First-principles data

We ran r²SCAN on tetragonal BaIrGe (#129) ((001) in-plane biaxial strain of +3%, no out-of-plane cell relaxation) (remark: without LO-TO splitting) and found that its highest-frequency Γ mode without LO–TO splitting is 222 cm-1.
We ran GGA-PBEsol on VTaC (P21/m) (on the lattice of TiTaC) and found that its room-temperature resistivity is 35.5 uOhm cm.
When tetragonal Sr2CaGaN3 (#123) (+1.8% [110]/[001] shear strain) is calculated with GGA-PBEsol, the strain energy E_s is 0.593 meV atom⁻¹ and the shear stress is 0.591 GPa.
When KMnF2Cl2 (P4/mmm) is calculated with GGA-PBEsol, the theoretical band gap E_g is 0.00 eV.
When BaZnGe (P4/nmm) is calculated with r²SCAN, the cell volume per atom is 26.5 Å3/atom. Experimentally, BaZnGe (P63/mmc) has a volume of 27.68 Å³/atom (diffraction).
When tetragonal LiLa2CuO2S2 (#115) (ε_biax = -0.8% in the (100) plane) is calculated with TASK, the theoretical band gap E_g is 2.98 eV.
When MgSnTeO6 (P312) is calculated with DD-r2SCANH, the theoretical smallest direct gap is 5.635 eV.
We ran GGA-PBEsol on tetragonal CrReNi8 (#83) (remark: without LO-TO splitting) and found that its highest-frequency Γ mode without LO–TO splitting is 294 cm-1.
When trigonal CrHfAs2 (#164) is calculated with DFT-LDA, the near-Fermi-level density of states (DOS, window half-width ≈ 0.4 eV) is 0.557 states/eV per atom and the largest on-site spin moment is 2.634 Bohr magnetons.
We ran r²SCAN on tetragonal YHfCu2 (#123) (using the YHfZn2 cell parameters) and found that its resistivity–mean free path product in the basal plane is 10.49 10⁻¹⁶ Ω m² and its ρλ along the c-axis is 26.73 10⁻¹⁶ Ω m².
We ran HSE06+D3(BJ) on monoclinic Hf3S2Se3Te (#8) and found that its theoretical smallest direct gap is 0.746 eV.
When monoclinic Pb2Sn2SeSTe2 (#10) is calculated with optB88-vdW, the largest normal-mode wavenumber at the simulation cell's Brillouin-zone center is 170.9 cm-1.
When Cd3HgSe4 (P-43m) is calculated with B1WC, the theoretical band gap E_g is 0.97 eV.
We ran HSE on tetragonal Cd2SnGeP4 (#82) ((100) in-plane biaxial strain of +3.6%, no out-of-plane cell relaxation) and found that its lowest ω_opt(Γ) (< 0 if imaginary) is 66.80 cm-1.
When rhombohedral Na2SrPbBr6 (#146) is calculated with SCAN, the electron effective mass is 1.22 mₑ.
When monoclinic SnZr2S2Se4 (#5) is calculated with r2SCAN+D3(BJ), the avg. NN distance at the Zr site (6 neighbors) is 2.657 Å.
We ran GGA-PBEsol on orthorhombic Y2Ir2In (#71) (ε_biax = +3% in the (100) plane) and found that its lowest ω_opt(Γ) (< 0 if imaginary) is 79.07 cm-1.
We ran r²SCAN on orthorhombic CdMgSeTe (#24) and found that its lowest ω_opt(Γ) (< 0 if imaginary) is 47.43 cm-1, its ε_∞ (isotropic average) is 5.655, its direction-averaged lattice contribution to the thermal conductivity at 300 K is 4.292 W/(m·K), its direction-averaged lattice contribution to the thermal conductivity at 300 K with every element isotopically pure is 4.391 W/(m·K) and its directionally averaged long-wavelength refractive index is 2.378.
When orthorhombic IrPdO4 (#65) ((001) in-plane biaxial strain of +2.25%, no out-of-plane cell relaxation) is calculated with SevenNet-0 (machine-learned potential), the strain energy E_s is 12.27 meV atom⁻¹ and the half-trace of the in-plane stress tensor (compression negative) is 7.371 GPa.
We ran HSE on rhombohedral Pb3Cd2S2Se3 (#160) and found that its electron effective mass is 0.17 mₑ.
When tetragonal Li2TlGaTe4 (#82) is calculated with HSE, the theoretical band gap E_g is 1.67 eV.
We ran r²SCAN on hexagonal delafossite ScCuO2 (ε = +2% along [0001], all other strain components zero) (remark: without LO-TO splitting) and found that its highest-frequency Γ mode without LO–TO splitting is 706 cm-1.
When trigonal Cd5MgS4Se2 (#164) is calculated with PET-OMAD-S (machine-learned potential), the ΔH_f is -0.66 eV per atom.
When Hf2SnVO8 (Cmm2) is calculated with GGA-PBEsol, the elastic-constant Debye temperature T_D is 524.8 K.
We ran SCAN on tetragonal TaTiNi2Ge4 (#99) (at 10 GPa) and found that its near-Fermi-level density of states (DOS, window half-width ≈ 0.2 eV) is 0.420 states/eV per atom, its spin polarisation near the Fermi level is -4.91 % and its largest on-site spin moment is 0.455 Bohr magnetons.
When tetragonal LuPd2Si2 (#139) is calculated with r²SCAN, the phonon resistivity ρ_ph perpendicular to c at T = 300 K is 22.59 uOhm cm, the c-axis resistivity due to electron-phonon scattering at 300 K is 9.485 uOhm cm, the λ is 0.419 and the conduction-electron mean free path at 300 K is 7.704 nm.
We ran GGA-PBEsol on cubic Hf2Rh6C (#225) and found that its cell volume per atom is 13.9 Å3/atom.
We ran GGA-PBEsol on HgMg2SSe2 (P3m1) and found that its elastic-constant Debye temperature T_D is 203.5 K.
We ran r²SCAN on tetragonal Cu2AlGaTe4 (#82) and found that its electron effective mass is 0.23 mₑ.
When LuCu4Ga (Cmmm) is calculated with GGA-PBEsol, the lowest ω_opt(Γ) (< 0 if imaginary) is 69.29 cm-1, the λ is 0.344 and the conduction-electron mean free path at 300 K is 9.733 nm.
When monoclinic Ba2LiMgAu4Zn4 (#12) is calculated with r2SCAN+rVV10, the ΔH_f is -0.52 eV per atom.
When monoclinic VCrNi10 (#12) is calculated with GGA-PBEsol, the near-Fermi-level density of states (DOS, window half-width ≈ 0.4 eV) is 1.307 states/eV per atom, the spin polarisation near the Fermi level is 8.29 %, the arithmetic mean of the Voigt and Reuss shear moduli is 108.0 GPa, the E_VRH is 280.9 GPa, the largest normal-mode wavenumber at the simulation cell's Brillouin-zone center is 307.5 cm-1 and the largest on-site spin moment is 1.128 Bohr magnetons.